{"compound": "SiO2 (silicon dioxide)", "space_group": "C222_1", "method": "DFT (LDA)", "calculated Eg (direct) [eV]": 5.508, "observed": "SiO2 (P42/mnm): optical gap = 8.75 eV (single crystal, 290 K, optical absorption threshold)"}
{"compound": "hexagonal gallium(III) nitride (10-10) surface", "system": "5.5 Å thick film", "method": "HSE06@PBE", "calculated Eg (direct) [eV]": 3.192, "observed": "bulk GaN (hexagonal, P63mc): band gap = 3.4 eV"}
{"compound": "Al2NP (11-20) surface", "space_group": "P3m1", "system": "5.2 Å thick film", "method": "hybrid DFT (HSE06)", "calculated Eg (direct) [eV]": 2.470}
{"compound": "BaZnAsF", "space_group": "P4/nmm", "method": "DFT (PBEsol)", "calculated Eg (direct) [eV]": 0.212}
{"compound": "CuPt-ordered InGaAs2 (11-20) surface", "space_group": "R3m", "system": "6.3 Å thick film", "method": "HSEsol", "calculated Eg (direct) [eV]": 1.264, "observed": "Ga0.5In0.5As (alloy, F-43m): band gap = 0.72 eV (polycrystal, 300 K, direct, n = 5e16 to 2.5e18 cm-3, photoconductivity)"}
{"compound": "InAs (indium(III) arsenide)", "system": "(110)-oriented film, thickness ~9 Å, P replacing the outermost As atoms", "method": "PBE0@PBE", "calculated Eg (direct) [eV]": 2.131}
{"compound": "Hf3SSe5", "space_group": "Cm", "system": "sheet, 1 layer", "method": "rev-vdW-DF2", "calculated Eg (direct) [eV]": 0.871}
{"compound": "2H-WSSe", "system": "nanosheet, 3 layers thick", "method": "PBE+D3(BJ)", "calculated Eg (direct) [eV]": 0.567, "observed": "WSSe (alloy, P63/mmc): optical gap = 1.77 eV (1 layer, micro-photoluminescence peak)"}
{"compound": "SnSi5", "space_group": "I-4m2", "method": "rSCAN", "calculated Eg (direct) [eV]": 0.463}
{"compound": "ZnP2", "system": "(001) film, about 14 Å thick, with Sb for the outermost P", "method": "PBE0@PBE", "calculated Eg (direct) [eV]": 3.141}
{"compound": "BN", "space_group": "P-6m2", "system": "sheet, 4 layers", "method": "HSE06@PBE", "calculated Eg (direct) [eV]": 5.839, "observed": "BN (hexagonal (layered), P63/mmc): smallest direct gap = 6.42 eV (film, 300 K, photocurrent excitation spectroscopy)"}
{"compound": "ZnSe (zinc(II) selenide)", "system": "(110)-oriented film, ~12 Å thick", "method": "GLLB-SC", "calculated Eg (direct) [eV]": 3.044}
{"compound": "NaYS2", "space_group": "R-3m", "system": "(11-20) surface, 8.0 Å film", "method": "PBE0@PBE", "calculated Eg (direct) [eV]": 4.366}
{"compound": "Ga3P2Sb (11-20) surface", "space_group": "P3m1", "system": "7.9 Å thick film", "method": "DFT (PBE)", "calculated Eg (direct) [eV]": 1.263, "observed": "Ga3P2Sb (alloy, F-43m): band gap = 1.7 eV (film, spectroscopic ellipsometry)"}
{"compound": "1T-HfS2", "space_group": "P-3m1", "system": "sheet, 2 layers", "method": "optB88-vdW", "calculated Eg (direct) [eV]": 2.053}
{"compound": "Sn2Ge3SeTe4 (010) surface", "space_group": "Cm", "system": "4.2 Å thick film", "method": "DFT (r2SCAN)", "remark": "doubtful: the k-mesh, or the interpolation on it, may be too coarse", "calculated Eg (direct) [eV]": 0.919}